Computed values

[vdW-DF2] MnGeP2 (manganese germanium diphosphide) (I-42d, no. 122): volume = 22.1 Å³/atom
[DFT (LDA)] WAl4 (Cm, no. 8): volume = 15.5 Å³/atom
[r2SCAN+D3] monoclinic NaSbS2 (C2/c): volume = 23.5 Å³/atom; vs measured: NaSbS2 (P-1): volume = 23.95 Å³/atom (diffraction)
[r2SCAN+D3] CaMgSi (calcium magnesium silicide) (Pnma, no. 62): volume = 22.3 Å³/atom; vs measured: volume = 22.93 Å³/atom (296 K, diffraction)
[HSE06+D3] gillespite I (BaFeSi4O10) (remark: D3 may have made this false): volume = 14.1 Å³/atom; vs measured: volume = 14.19 Å³/atom (diffraction)
[r2SCAN+D3] Nd3Te4 (I-43d, no. 220): volume = 30.6 Å³/atom; vs measured: volume = 29.95 Å³/atom (diffraction)
[vdW-DF-cx] α-sodium thiophosphate: volume = 21.2 Å³/atom; vs measured: volume = 21.44 Å³/atom (300 K, diffraction)
[revPBE+D3] Sr3Cr2O8 (R-3m, no. 166): volume = 14.0 Å³/atom; vs measured: volume = 13.89 Å³/atom (diffraction)